Calculated properties

compound & space group & case & functional & remark & cell volume per atom [A^3/atom] & experiment \\
\hline
Ga$_6$As$_5$Sb & P$\bar{4}$m2 & - & GFN1-xTB (tight binding) & - & 25 & - \\
Sr2CuAgF8 & Fmmm & - & SevenNet-l3i5 (machine-learned potential) & - & 15 & - \\
TlInSeCl$_6$ & I$\bar{4}$ & - & LDA & - & 24 & - \\
indium aluminum nitride InAlN$_2$ & R$\bar{3}$m & at 2.5 GPa & PBEsol & - & 10 & - \\
intermetallic Co$_3$NiFe$_4$ & Im$\bar{3}$m & - & PBEsol & - & 11 & - \\
lanthanum nickel silicide LaNi$_4$Si & Cmmm & - & PBEsol & - & 14 & - \\
LiCa$_2$PSe & P4/mmm & - & r2SCAN & - & 26 & - \\
H$_3$F$_2$ & P1 & - & vdW-DF-cx & doubtful: it relaxed to a cell whose proportions differ from the given one's by over 8% & 12 & - \\
ScFClI & R3m & - & SevenNet-l3i5+D3(BJ) (machine-learned potential) & - & 22 & - \\
w-BN & P63mc & - & LDA & - & 6 & BN (F-43m): volume = 5.91 Å³/atom (diffraction) \\
Al$_4$S$_4$TeSe & Imm2 & - & LDA & - & 24 & - \\
intermetallic HfPdNiAl & F$\bar{4}$3m & - & MS-PBEl & - & 15 & - \\